[PBE] NiK2O2 in I4/mmm: largest spin moment on one atom = 1.146 μB
[MACE-MPA-0 (machine-learned potential)] FeMoB2 in Pmc2_1: volume = 9.3 Å³ per atom
[r2SCAN] Ge3SnS2Te2 in P4/mmm: lattice constant a = 4.147 Å, lattice constant c = 11.61 Å, density = 5.455 g/cm³, mean distance to the nearest neighbour = 2.859 Å, shortest distance from Te to its first shell of neighbours = 2.851 Å, longest distance from Te to its first shell of neighbours = 2.954 Å
[PBE] WVS3Te in P3m1: net moment = 0.12 μB per atom
[WC] ZrTiO4 in Cmmm, +3.6% biaxial strain in the (001) plane: computed band gap = 2.15 eV [experiment: unstrained ZrTiO4 (alloy, Pbcn): band gap 3.65 eV (diffuse reflectance at room temperature)]
[PBEsol] AlInP2 in R3m, lattice parameters set to GaAlP2 values (remark: without LO-TO splitting): top optical phonon = 484 cm⁻¹
[LDA] NiIr2 in P-3m1, lattice parameters set to Co2Ni values: density of states within about 0.2 eV of the Fermi level = 0.879 states/eV per atom, mean Fermi velocity = 5.429 10⁵ m/s
[PBEsol] TaTi3Si4 in Pmmm, -3.6% strain applied along the [001] axis: longest distance from Ta to its first shell of neighbours = 2.853 Å, mean transverse strain = 1.695 %